We ran PW91 on a (112̄0)-oriented surface of hexagonal GaVC₂ (No. 186) (5.0 Å film) and found that its valence band maximum below the vacuum level is 4.5 eV.
When a (112̄0)-oriented surface of rhombohedral ordered Mg₀.₅Zn₀.₅O (No. 166) (5.9 Å film) is calculated with HSE06@PBE, the valence band maximum below the vacuum level is 6.2 eV.
We ran PBE on the (010) surface of YSc4N5 (Immm) (6.9 Å film) and found that its valence band maximum below the vacuum level is 3.4 eV.
When a nanosheet of rhombohedral SnBiSbTe₄ (No. 160) (2 layers) is calculated with r2SCAN (remark: doubtful), the valence band maximum below the vacuum level is 4.8 eV.
We ran PBE on a nanosheet of hexagonal WS₂ (No. 194) (3 layers) and found that its valence band maximum below the vacuum level is 5.0 eV. When WS2 (R3m) is measured, the ionisation energy is 5.74 eV (film, 1 layer).
When a (0 1 0)-oriented surface of monoclinic Hg₆SeTe₅ (No. 8) (13.7 Å film) is calculated with PBE+D3, the valence band maximum below the vacuum level is 4.8 eV.
When a nanosheet of monoclinic WMo₂S₆ (No. 8) (3 layers) is calculated with r2SCAN+D3(BJ) (remark: doubtful), the valence band maximum below the vacuum level is 5.4 eV.
When the (11-20) surface of Si2CGe (P3m1) (3.4 Å film) is calculated with r2SCAN, the valence band maximum below the vacuum level is 5.1 eV.
When a (1 0 1)-oriented surface of tetragonal Li₄WO₄ (No. 87) (8.8 Å film) is calculated with PBE, the valence band maximum below the vacuum level is 2.2 eV.
When a nanosheet of monoclinic InSe (4 layers) is calculated with r2SCAN+D3(BJ), the valence band maximum below the vacuum level is 5.7 eV.
When a (0 1 0)-oriented surface of monoclinic ordered Na₀.₅Li₀.₅AlO₂ (No. 12) (4.3 Å film) is calculated with HSE06@PBE, the valence band maximum below the vacuum level is 6.3 eV.
We ran PBEsol on the (11-20) surface of PbCdTe2 (R-3m) (4.4 Å film) and found that its valence band maximum below the vacuum level is 4.9 eV.
When a (1 0 0)-oriented surface of matlockite PbFCl (6.1 Å film) is calculated with HSE06, the valence band maximum below the vacuum level is 6.9 eV.
When a (0 0 1)-oriented surface of Ge (11.5 Å film, hydrogen-capped) is calculated with PBE, the valence band maximum below the vacuum level is 4.7 eV.
We ran HSE06@PBE on a (112̄0)-oriented surface of rhombohedral ordered Cd₀.₅Zn₀.₅S₀.₅Se₀.₅ (No. 160) (6.0 Å film) and found that its valence band maximum below the vacuum level is 6.4 eV.
We ran HSE06@PBE on a (1 1 0)-oriented surface of vacancy-ordered double perovskite Cs₂SnCl₆ (14.6 Å film) and found that its valence band maximum below the vacuum level is 8.2 eV.
We ran rev-vdW-DF2 on a (1 1 0)-oriented surface of tetragonal YPbPS (No. 123) (8.7 Å film) and found that its valence band maximum below the vacuum level is 3.4 eV.
When the (110) surface of SrCaPBr (P4/mmm) (9.2 Å film) is calculated with PBE, the valence band maximum below the vacuum level is 2.8 eV.
When a sheet of 1T-SnSe2 (P-3m1) (2 layers) is calculated with r2SCAN+rVV10, the valence band maximum below the vacuum level is 6.3 eV.
When a nanosheet of orthorhombic HgSO₄ (No. 31) (2 layers) is calculated with HSE06@PBE, the valence band maximum below the vacuum level is 8.4 eV.
We ran AM05 on a (101̄0)-oriented surface of wurtzite AlP (No. 186) (10.0 Å film) and found that its valence band maximum below the vacuum level is 5.5 eV.
When a sheet of As2Se3 (P21/c) (1 layer) is calculated with PBE+D3(BJ), the valence band maximum below the vacuum level is 5.2 eV.
When a (112̄0)-oriented surface of rhombohedral ordered Ga₀.₄Al₀.₆P₀.₆As₀.₄ (No. 160) (7.9 Å film) is calculated with PBE, the valence band maximum below the vacuum level is 5.4 eV.
When a (112̄0)-oriented surface of trigonal Cd₂MgS₃ (No. 156) (8.2 Å film) is calculated with TPSS, the valence band maximum below the vacuum level is 6.2 eV.
We ran LDA on a (0 1 0)-oriented surface of monoclinic ordered Zr₀.₅Ti₀.₅O₂ (No. 11) (7.2 Å film) and found that its valence band maximum below the vacuum level is 7.4 eV.
When a nanosheet of monoclinic SnSSe (No. 12) (3 layers) is calculated with PBE0@PBE, the valence band maximum below the vacuum level is 7.1 eV.
When a (0 1 0)-oriented surface of monoclinic Ga₃AlN₃P (No. 8) (6.7 Å film) is calculated with r2SCAN, the valence band maximum below the vacuum level is 5.5 eV.
We ran PBE+D3(BJ) on a (112̄0)-oriented surface of CuPt-ordered Ga₀.₅Al₀.₅As (6.0 Å film) and found that its valence band maximum below the vacuum level is 5.2 eV.
We ran HSE06@PBE on the (11-20) surface of Cd2HgS2Se (P3m1) (4.3 Å film) and found that its valence band maximum below the vacuum level is 6.4 eV.
We ran r2SCAN+rVV10 on the (100) surface of alpha-CdSO4 (Pmn21) (13.0 Å film) and found that its valence band maximum below the vacuum level is 7.9 eV.
When a (1 0 0)-oriented surface of baddeleyite-type TiO₂ (No. 14) (9.4 Å film) is calculated with PBE, the valence band maximum below the vacuum level is 7.6 eV. When TiO2 (phase not stated) is measured, the ionisation energy is 7.3 eV.
We ran LDA on a (112̄0)-oriented surface of wurtzite AlSb (No. 186) (13.0 Å film) and found that its valence band maximum below the vacuum level is 5.1 eV. Experimentally, AlSb (F-43m) has an ionisation energy of 5.2 eV.